First-principles data

ordered ZnGa$_{0.5}$Al$_{0.5}$ [C2/m, No. 12]
functional: hybrid DFT (HSE06)
remark: doubtful: it relaxed to a cell whose proportions differ from the given one's by over 8%
calculated band gap: 0.00 eV

Ti2BiAs [R-3m], on the lattice of Zr2BiAs
functional: hybrid DFT (HSE06)
calculated band gap: 0.00 eV

Al$_2$WTi$_2$ [C2/m, No. 12], at a pressure of 5 GPa
functional: vdW-DF
calculated band gap: 0.00 eV

C$_2$HgN$_2$ [I$\bar{4}$2d, No. 122]
functional: DFT (LDA)
calculated band gap: 4.59 eV

NbScO$_4$ [Cmmm, No. 65], uniaxial [100] strain of -1.6%
functional: GW (G₀W₀@r²SCAN)
calculated band gap: 3.71 eV
experiment: unstrained NbScO4 (monoclinic wolframite-type, P2/c): band gap 4.8 eV (powder, UV-vis diffuse reflectance)

10H-ZnS [P6$_3$mc, No. 186]
functional: GW (G₀W₀@PBE)
calculated band gap: 3.17 eV
experiment: ZnS (sphalerite, F-43m): band gap 3.54 eV (298 K)

AuHf$_3$N [Pm$\bar{3}$m, No. 221], (110) plane strained biaxially by +1%
functional: hybrid DFT (HSE06)
calculated band gap: 0.00 eV

Ga$_3$NBi$_2$ [P4/mmm, No. 123]
functional: SCAN
calculated band gap: 0.00 eV

GaYO$_3$ [Pm$\bar{3}$m, No. 221]
functional: DFT-PBEsol
calculated band gap: 2.73 eV

CoFeNb$_2$Zr$_2$ [P42$_1$2, No. 90]
functional: DFT (r2SCAN)
calculated band gap: 0.00 eV

WHfO$_4$ [I4$_1$md, No. 109], using the IrWO$_4$ cell parameters
functional: DFT (r2SCAN)
calculated band gap: 0.00 eV

AcLaBa$_2$O$_4$I$_2$ [Amm2, No. 38]
functional: B3LYP
calculated band gap: 5.05 eV

C$_9$Cl$_5$N [P$\bar{1}$, No. 2]
functional: HSE06+D3
calculated band gap: 3.47 eV

ordered Zn$_{0.75}$Hg$_{0.25}$S$_{0.75}$Te$_{0.125}$Se$_{0.125}$ [Imm2, No. 44]
functional: MS-B86bl
calculated band gap: 0.88 eV

ordered GaTe$_{0.5}$Se$_{0.5}$ [Ima2, No. 46], (001) plane strained biaxially by -1.5%
functional: GW (G₀W₀@HSE06)
calculated band gap: 0.64 eV
experiment: GaTe0.5Se0.5 (alloy, monoclinic, C2/m): band gap 1.8 eV (nanostructure, photoluminescence)

Ta$_5$C$_3$P$_2$ [R$\bar{3}$m, No. 166], uniaxial [0001] strain of +1.5%
functional: hybrid DFT (HSE06)
calculated band gap: 0.00 eV

LaBr$_3$ [R$\bar{3}$, No. 148], using the YBr$_3$ cell parameters
functional: HSE12
calculated band gap: 5.26 eV
experiment: unstrained LaBr3 (P63/m): band gap 5.9 eV

spinel ZnGa2O4 [Fd-3m]
functional: DFT (r2SCAN)
calculated band gap: 3.18 eV

InLuCs$_2$I$_6$ [P4/mmm, No. 123], P4/mmm site ordering, fraction of unlike pairs = 67%
functional: DFT-PBEsol
calculated band gap: 0.90 eV

ordered Mg$_{0.25}$Zn$_{0.5}$Hg$_{0.25}$Te [I$\bar{4}$, No. 82]
functional: hybrid DFT (HSE06)
calculated band gap: 1.70 eV

Pt$_2$LaSrP$_2$ [P$\bar{3}$m1, No. 164], (0001) plane strained biaxially by -2%
functional: DFT-PBEsol
calculated band gap: 0.00 eV

ordered Cd$_{0.4}$Hg$_{0.6}$S$_{0.4}$Se$_{0.6}$ [Cm, No. 8], -3.6% biaxial (100) strain at constant perpendicular cell length
functional: B1WC
calculated band gap: 0.60 eV

PbGeAl$_2$F$_{10}$ [C2, No. 5]
functional: DSH
calculated band gap: 8.28 eV

IrErSi$_3$ [I4mm, No. 107], uniaxial [001] strain of +0.8%
functional: PBEsol+SOC
calculated band gap: 0.00 eV

InTaO4 [Cmcm]
functional: M06-SX
calculated band gap: 5.15 eV

WHfZr$_2$N$_4$ [C2/m, No. 12]
functional: hybrid DFT (HSE06)
calculated band gap: 0.00 eV

ordered Mn$_2$FeGe$_{0.5}$Si$_{0.5}$ [P$\bar{4}$m2, No. 115], (001) plane strained biaxially by -1.2%
functional: PBEsol+DMFT
calculated band gap: 0.00 eV

Bi4S2SeTe3 [Imm2]
functional: hybrid DFT (HSE06)
calculated band gap: 0.00 eV

ordered ZnSe$_{0.25}$Te$_{0.5}$S$_{0.25}$ [Cm, No. 8], uniaxial [001] strain of +1.6%
functional: DFT (LDA)
calculated band gap: 0.59 eV

ordered Hf$_{0.75}$Ti$_{0.25}$S$_2$, atomically thin sheet, in-plane strain: +1.5%, biaxial
functional: HISS
calculated band gap: 2.15 eV

C22H32S4 [P-1]
functional: PBEsol+D3
calculated band gap: 1.70 eV

Bi$_2$Ge$_3$O$_9$ [P6$_3$/m, No. 176], -3.6% biaxial (11$\bar{2}$0) strain at constant perpendicular cell length
functional: r²SCAN0
calculated band gap: 5.49 eV